Computed values

CsCoCl₃ (P6₃/mmc) by DFT-PBEsol -> average DOS within approximately ±0.2 eV of the Fermi level 0.867 states/eV per atom, spin polarisation in the vicinity of the Fermi level -98.33 %, highest spin magnetic moment among all atomic sites 2.405 μ_B [observed: ordered moment 3.11 μB (single crystal, for Co, neutron diffraction)]
La₂InSi₂ (C2/m) by MS0 -> average DOS within approximately ±0.2 eV of the Fermi level 0.377 states/eV per atom
TaNbSi₃C₅ (P3m1), [11̄00] axis strained uniaxially by -1% by DFT-PBEsol -> average DOS within approximately ±0.2 eV of the Fermi level 0.356 states/eV per atom, E_strain 1.351 meV atom⁻¹, tension-positive uniaxial stress -3.508 GPa
C15 ZrCo₂, (001) in-plane biaxial strain of +1.5% by DFT (LDA) -> average DOS within approximately ±0.2 eV of the Fermi level 1.297 states/eV per atom, E_strain 5.814 meV atom⁻¹, ⟨σ_∥⟩ (tension positive) 4.568 GPa
Y₂SiSe (R3̄m) by optB86b-vdW -> average DOS within approximately ±0.2 eV of the Fermi level 0.227 states/eV per atom, average Fermi velocity 4.644 10⁵ m/s
Y₄Ag₂ZnGa (R3̄m), under +2.25% shear between [11̄00] and [112̄0] by DFT-HSE06 -> average DOS within approximately ±0.2 eV of the Fermi level 0.512 states/eV per atom, E_strain 1.240 meV atom⁻¹, τ 0.769 GPa
NbRu4Mo5 (P4/mmm) by DFT-r2SCAN -> average DOS within approximately ±0.2 eV of the Fermi level 1.175 states/eV per atom
Sn₅S₂Se₂Te (C2/m), with the lattice vectors of Ge₅S₂Se₂Te by DFT-r2SCAN -> average DOS within approximately ±0.2 eV of the Fermi level 0.099 states/eV per atom
Fe₄Co₂SiGe (P4̄m2), under +4.5% shear between [001] and [100] by DFT-r2SCAN -> average DOS within approximately ±0.2 eV of the Fermi level 0.607 states/eV per atom, spin polarisation in the vicinity of the Fermi level -28.87 %, highest spin magnetic moment among all atomic sites 2.825 μ_B, E_strain 10.55 meV atom⁻¹, τ 6.749 GPa
Ir₃Si₄ (R3̄m) by vdW-DF-cx -> average DOS within approximately ±0.2 eV of the Fermi level 0.284 states/eV per atom
La₂NiLiGe₄ (Amm2), with the lattice vectors of La₂NiCuGe₄ by mBEEF -> average DOS within approximately ±0.2 eV of the Fermi level 0.318 states/eV per atom
Y2AuPd3 (P4mm), +0.5% uniaxial strain along [100] by DFT-HSE06 (remark: doubtful) -> average DOS within approximately ±0.2 eV of the Fermi level 0.309 states/eV per atom
Pt₈Al (I4/mmm) by DFT-HSE06 -> average DOS within approximately ±0.2 eV of the Fermi level 0.648 states/eV per atom
Ta₅Mn₃ (P4/mmm), [001] axis strained uniaxially by +2.25% by DFT-r2SCAN -> average DOS within approximately ±0.2 eV of the Fermi level 0.321 states/eV per atom, E_strain 7.330 meV atom⁻¹, tension-positive uniaxial stress 6.714 GPa
MoMnCoZn (F-43m) by DFT-r2SCAN -> average DOS within approximately ±0.2 eV of the Fermi level 0.347 states/eV per atom, average Fermi velocity 1.963 10⁵ m/s
Y₂ZnN (Cmcm), with the lattice vectors of In₂ZnN by DFT-r2SCAN -> average DOS within approximately ±0.2 eV of the Fermi level 0.448 states/eV per atom
Sc₂FeAg (P4/mmm) by HSE12s -> average DOS within approximately ±0.2 eV of the Fermi level 0.382 states/eV per atom, average Fermi velocity 6.067 10⁵ m/s
HfZrMoSe6 (R3) by TPSS -> average DOS within approximately ±0.2 eV of the Fermi level 0.383 states/eV per atom, spin polarisation in the vicinity of the Fermi level 70.80 %, highest spin magnetic moment among all atomic sites 1.606 μ_B
ScFeNiGe2 (I-4m2) by DFT-PBEsol -> average DOS within approximately ±0.2 eV of the Fermi level 0.648 states/eV per atom
GePbC (I4̄m2) by HLE17 -> average DOS within approximately ±0.2 eV of the Fermi level 0.557 states/eV per atom
Al₂Cu (I4₁/amd) by N12-SX -> average DOS within approximately ±0.2 eV of the Fermi level 0.265 states/eV per atom
AlB2 (P6/mmm) by LDA (VWN) -> average DOS within approximately ±0.2 eV of the Fermi level 0.124 states/eV per atom
Ca₃Ag₄In₂ (C2/m) by DFT-PBEsol -> average DOS within approximately ±0.2 eV of the Fermi level 0.569 states/eV per atom
SrNi₂Si₂ (I4/mmm) by DFT (LDA) -> average DOS within approximately ±0.2 eV of the Fermi level 0.587 states/eV per atom
Lu₂AlSi₂ (Immm) by DFT-r2SCAN -> average DOS within approximately ±0.2 eV of the Fermi level 0.418 states/eV per atom
Al (Pm-3n) by DFT-r2SCAN -> average DOS within approximately ±0.2 eV of the Fermi level 0.381 states/eV per atom
HfNb₂P (Cmcm) by DFT-r2SCAN -> average DOS within approximately ±0.2 eV of the Fermi level 0.401 states/eV per atom
SrCaAu₂Al₂ (P3̄m1) by DFT (LDA) -> average DOS within approximately ±0.2 eV of the Fermi level 0.622 states/eV per atom
Zr3O (P6322) by DFT-r2SCAN -> average DOS within approximately ±0.2 eV of the Fermi level 0.652 states/eV per atom, G_VRH 61.72 GPa, Hill Young's modulus E_H 161.6 GPa, elastic stiffness coefficient c11 208.2 GPa, elastic stiffness coefficient c12 121.2 GPa, elastic stiffness coefficient c13 90.78 GPa
Hf₆NiBi₂ (P6̄2m) by DFT-PBEsol -> average DOS within approximately ±0.2 eV of the Fermi level 0.606 states/eV per atom
RuPd₃Ge₂Si₂ (P4mm), (001) plane strained biaxially by +1.5%, remaining dimensions unchanged by DFT-PBEsol -> average DOS within approximately ±0.2 eV of the Fermi level 0.249 states/eV per atom, spin polarisation in the vicinity of the Fermi level 20.36 %, highest spin magnetic moment among all atomic sites 0.478 μ_B, E_strain 6.912 meV atom⁻¹, ⟨σ_∥⟩ (tension positive) 5.136 GPa
AlB4NSb4 (R3m), at 5 GPa by DFT-HSE06 -> average DOS within approximately ±0.2 eV of the Fermi level 0.139 states/eV per atom